| compound | space group | case | theory | remark | calculated bandgap [eV] | observed |
|---|---|---|---|---|---|---|
| IrAsSe | P213 | - | DFT-HSE06 | - | 2.12 | - |
| RbSbF6 | R-3 | - | DD-r2SCANH with spin-orbit coupling | - | 11.84 | - |
| monoclinic RbTaO3 | - | - | DFT-HSE06 | - | 5.18 | - |
| SnO | Fm-3m | no spin | DFT-r2SCAN | - | 0.00 | SnO (P4/nmm): band gap = 0.7 eV |
| CaGeO3 | C2/c | - | DFT-r2SCAN | - | 3.99 | - |
| GaGeO3 | P-31m | start: r²SCAN | GW (G₀W₀@r2SCAN) | - | 4.73 | - |
| SmSI | R-3m | - | DFT-HSE06 | 4f levels left out | 3.28 | - |
| HfTi3 | P6/mmm | - | r2SCAN+rVV10 | - | 0.00 | - |
| Ba4BiAu7F32 | P1 | - | DFT-r2SCAN | - | 2.81 | - |
| hexagonal MgB2 | - | - | DFT-r2SCAN | - | 0.00 | band gap = 0 eV (a metal, no gap) |
| In15GaTe8S16 | Cm | - | HSEsol | - | 2.50 | - |
| normal spinel Mg2SnO4 | Fd-3m | - | DFT-HSE06 | - | 3.77 | - |
| Cs3GeSe3 | C2/m | - | DFT-HSE06 | - | 2.52 | - |
| Mg2TaIr3 | P-3m1 | - | DFT-r2SCAN | - | 0.08 | - |
| α-CaAlF5 | C2/c | - | DFT-HSE06 | - | 9.65 | - |
| Cu2CdIn2Se5 | C2221 | - | DFT-HSE06 | - | 0.82 | - |